DFT results

With PET-OMat-S (machine-learned potential), we obtain for NbMoRhAl (P4mm) (remark: without LO-TO splitting) a highest-frequency Γ mode without LO–TO splitting of 314 cm^-1. With MACE-MPA-0 (machine-learned potential), we obtain for GaB2N2P (P3m1, no. 156) (remark: without LO-TO splitting) a highest-frequency Γ mode without LO–TO splitting of 961 cm^-1. With PBEsol, we obtain for HfAg2In (Fm-3m, no. 225) (remark: without LO-TO splitting) a highest-frequency Γ mode without LO–TO splitting of 140 cm^-1. As measured, unstrained GeTe (R3m) has a highest zone-centre phonon of 123 cm⁻¹ (Raman). With PBE, we obtain for α-GeTe (R3m) (-3% biaxial strain in the (0001) plane, other dimensions held) (remark: without LO-TO splitting) a highest-frequency Γ mode without LO–TO splitting of 140 cm^-1. Measurements on unstrained BaO2 (I4/mmm) find a highest zone-centre phonon of 843 cm⁻¹ (powder, Raman). With PBEsol, we obtain for tetragonal barium peroxide (I4/mmm, no. 139) (shear strain of +1.5% between the [110] and [001] directions) (remark: without LO-TO splitting) a highest-frequency Γ mode without LO–TO splitting of 915 cm^-1. With PBEsol, we obtain for antifluorite potassium telluride (remark: without LO-TO splitting) a highest-frequency Γ mode without LO–TO splitting of 111 cm^-1. Calculations on RuRh (R-3m, no. 166) with PBEsol (remark: without LO-TO splitting) yield a highest-frequency Γ mode without LO–TO splitting of 216 cm^-1. With rev-vdW-DF2, we obtain for B2 AuZn (Pm-3m) (at 20 GPa) (remark: without LO-TO splitting) a highest-frequency Γ mode without LO–TO splitting of 187 cm^-1. Experimentally, PbS (Fm-3m) at ambient pressure has a highest zone-centre phonon of 65.04 cm⁻¹ (300 K, zone-centre TO phonon). Calculations on galena (PbS) (Fm-3m) (at 2 GPa) with PBEsol (remark: without LO-TO splitting) yield a highest-frequency Γ mode without LO–TO splitting of 93 cm^-1. With PET-OMAD-S (machine-learned potential), we obtain for LaNi2P2 (I4/mmm, no. 139) (remark: without LO-TO splitting) a highest-frequency Γ mode without LO–TO splitting of 308 cm^-1. In experiments on BaSnO3 (cubic perovskite, Pm-3m), the highest zone-centre phonon is 723 cm⁻¹ (single crystal, LO3 mode, flux-grown, far-IR spectroscopy). With PET-OMAD-S (machine-learned potential), we obtain for perovskite barium stannate (at p = 10 GPa) (remark: without LO-TO splitting) a highest-frequency Γ mode without LO–TO splitting of 694 cm^-1. With LDA, we obtain for Cu3Au-type ZrIr3 (remark: without LO-TO splitting) a highest-frequency Γ mode without LO–TO splitting of 216 cm^-1.